DFT results

When conduction-band electrons in orthorhombic tungsten(VI) oxide [Pbcn] is calculated with HSE06 + SOC, the thermopower at 600 K for a doping level of 1e+18 cm⁻³ is -596 uV/K, the thermopower at 600 K for a doping level of 1e+19 cm⁻³ is -399 uV/K, the thermopower at 600 K for a doping level of 1e+20 cm⁻³ is -208 uV/K and the thermopower at 600 K for a doping level of 1e+21 cm⁻³ is -54 uV/K.

When monoclinic GeSeS [P2_1/c] (T/K = 300) is calculated with r2SCAN+rVV10, the phonon frequency below which 50% of the heat is carried for a grain size of 100 nm is 41 cm-1 and the phonon frequency below which 90% of the heat is carried for a grain size of 100 nm is 128 cm-1.

We ran r2SCAN + SOC on holes in KAlTe2 [I4/mcm] and found that its thermopower at 300 K for a doping level of 1e+18 cm⁻³ is 574 uV/K, its thermopower at 300 K for a doping level of 1e+19 cm⁻³ is 379 uV/K, its thermopower at 300 K for a doping level of 1e+20 cm⁻³ is 198 uV/K and its thermopower at 300 K for a doping level of 1e+21 cm⁻³ is 57 uV/K.

When tetragonal FeTiSbO6 [P4_2nm] is calculated with r2SCAN+U, the √⟨u²⟩ per Cartesian component for Fe at 0 K is 0.039 Å, the √⟨u²⟩ per Cartesian component for Ti at 0 K is 0.039 Å, the √⟨u²⟩ per Cartesian component for Sb at 0 K is 0.028 Å and the √⟨u²⟩ per Cartesian component for O at 0 K is 0.053 Å.

We ran HSE06 + SOC on electrons in BaPtGe [P213] and found that its thermopower at 300 K for a doping level of 1e+18 cm⁻³ is 6 uV/K, its thermopower at 300 K for a doping level of 1e+19 cm⁻³ is 6 uV/K, its thermopower at 300 K for a doping level of 1e+20 cm⁻³ is 6 uV/K and its thermopower at 300 K for a doping level of 1e+21 cm⁻³ is 5 uV/K.

When tetragonal La2Mn2O3Se2 [I4/mmm] is calculated with r²SCAN, the upper limit of the phonon spectrum is 531 cm-1, the frequency of the uppermost LO branch as q → 0 is 521 cm-1, the DOS-weighted average phonon frequency ω_av is 210 cm-1, the Θ_D from the first moment of the phonon DOS is 402 K, the largest frequency gap in the phonon band structure is 0 cm-1 and the zero-point vibrational energy is 39.0 meV atom⁻¹.

When trigonal AgNiScF6 [P-31c] is calculated with r2SCAN+U and HSE06, the highest polar longitudinal optical phonon frequency is 567 cm-1.

When spinel tin nitride (T/K = 300) is calculated with r²SCAN, the Λ_median of heat-carrying phonons is 330 nm, the median phonon group velocity (heat-carrying modes) is 3.6 km/s and the median τ_ph (heat carriers) is 82 ps.

We ran r²SCAN on orthorhombic Ca3GaAs3 [Pnma] and found that its √⟨u²⟩ per Cartesian component for Ca at 0 K is 0.054 Å, its √⟨u²⟩ per Cartesian component for Ga at 0 K is 0.044 Å and its √⟨u²⟩ per Cartesian component for As at 0 K is 0.043 Å.

When 1T-hafnium ditelluride [P-3m1] is calculated with HSE06 + SOC, the thermoelectric power of the undoped crystal at 300 K with density-of-states scattering is 26 uV/K, the thermoelectric power of the undoped crystal at 600 K with density-of-states scattering is 51 uV/K and the thermoelectric power of the undoped crystal at 900 K with density-of-states scattering is 50 uV/K.

When monoclinic Sb2SeS2 [C2/m] is calculated with r2SCAN + SOC (remark: The undoped crystal's own electrons and holes change the coefficient by 10 μV/K or more up to 10¹⁸ per cm³ at 900 K, and the second set's often at heavier doping and lower temperature too. Those values hang on the gap, and on giving electrons and holes the same relaxation time. r2SCAN usually makes a gap too narrow. HSE06 gives these bands a gap of 1.36 eV), the S (undoped, 600 K) is -338 uV/K and the S (undoped, 900 K) is -265 uV/K.

When conduction-band electrons in rhombohedral RbPt2Se3 [R-3m] is calculated with r2SCAN + SOC (remark: The undoped crystal's own electrons and holes change the coefficient by 10 μV/K or more up to 10¹⁸ per cm³ at 900 K, and the second set's often at heavier doping and lower temperature too. Those values hang on the gap, and on giving electrons and holes the same relaxation time. r2SCAN usually makes a gap too narrow. HSE06 gives these bands a gap of 1.53 eV), the thermopower at 600 K for a doping level of 1e+18 cm⁻³ is -578 uV/K, the thermopower at 600 K for a doping level of 1e+19 cm⁻³ is -381 uV/K, the thermopower at 600 K for a doping level of 1e+20 cm⁻³ is -194 uV/K and the thermopower at 600 K for a doping level of 1e+21 cm⁻³ is -58 uV/K.

We ran r²SCAN on orthorhombic Ba2CuAu [Pmc2_1] and found that its relative increase in electrical resistivity with temperature at 300 K is 0.34 % per K, its specific electrical resistance at 77 K is 16 μΩ·cm, its 8 nm wire resistivity at 300 K along the best of three axes is 79 μΩ·cm, its electronic mean free path λ at T = 300 K weighted by contribution to the current is 5.1 nm, its transport relaxation time τ_tr (Drude model, 300 K) is 13 fs and its κ_e (Wiedemann–Franz, 300 K) is 11 W/(m·K).

We ran PBEsol on orthorhombic NdRe4Si2 [Pnnm] and found that its superconducting energy gap in the absence of 4f moments is 0.12 meV, its London penetration depth λ_L without 4f magnetic moments is 90 nm, its SC coherence length (4f electrons treated as nonmagnetic) is 380 nm, its γ (with electron-phonon mass enhancement) is 11 mJ/(K² mol of formula units), its total DOS at the Fermi level (both spins) is 0.45 per eV per atom and its plasma frequency ω_p is 2.7 eV.

When tetragonal tetrapalladium sulfide [P-42_1c] (T/K = 300) is calculated with r²SCAN, the ω at 50% κ_ph accumulation is 57 cm-1 and the ω at 90% κ_ph accumulation is 138 cm-1.

When PbInBr3 [P21/m] is calculated with r2SCAN+rVV10, the Pb-projected mean phonon frequency is 61 cm-1, the In-projected mean phonon frequency is 49 cm-1 and the Br-projected mean phonon frequency is 78 cm-1.

When rhombohedral Mg2RhIrO6 [R3] (T/K = 600) is calculated with r²SCAN, the phonon frequency below which 50% of the heat is carried for a grain size of 100 nm is 93 cm-1 and the phonon frequency below which 90% of the heat is carried for a grain size of 100 nm is 188 cm-1.

When half-Heusler HfPtSn is calculated with r²SCAN (remark: signs depend on the cell's orientation), the piezoelectric coefficient d14 is 0.0 pC/N.

When Ca3SeO6 [R-3] is calculated with r²SCAN, the ε_s is 9.

We ran r²SCAN on monoclinic ordered CuIn0.5Al0.5SeS [C2] and found that its index of refraction for b-polarized light is 2.761, its n (E ∥ c) is 2.762 and its index of refraction (polarization at polar angle 45° from z, azimuth 0° from x) is 2.783.

We ran r²SCAN on Li2UO4 [Pnma] and found that its √⟨u²⟩ per Cartesian component for Li at 0 K is 0.094 Å, its √⟨u²⟩ per Cartesian component for U at 0 K is 0.027 Å and its √⟨u²⟩ per Cartesian component for O at 0 K is 0.060 Å.

We ran r²SCAN on adamite (Zn2(AsO4)(OH)) (remark: without LO-TO splitting) and found that its highest optical phonon frequency at Γ is 3742 cm-1. When Zn2(AsO4)(OH) (Pnnm) is measured, the highest zone-centre phonon is 3540 cm⁻¹ (powder, FTIR transmission).

We ran r²SCAN on monoclinic Sr2PtSnO6 [P2_1/c] (T/K = 300) and found that its lattice thermal conductivity along the a axis within a single 100 nm grain is 2.9 W/(m·K), its b-axis lattice thermal conductivity of a single 100 nm grain is 2.8 W/(m·K) and its intragrain lattice thermal conductivity along c for a grain size of 100 nm is 2.9 W/(m·K).

When rhombohedral CaIn2SnO6 [R3] is calculated with r²SCAN, the α_e is 1.16, the polaronic binding energy of a conduction electron is 81 meV, the electron-polaron mass m_pol is 0.33 mₑ, the hole Fröhlich coupling constant is 5.36, the binding energy of the hole polaron is 397 meV and the ⟨ħω_LO⟩ is 69 meV.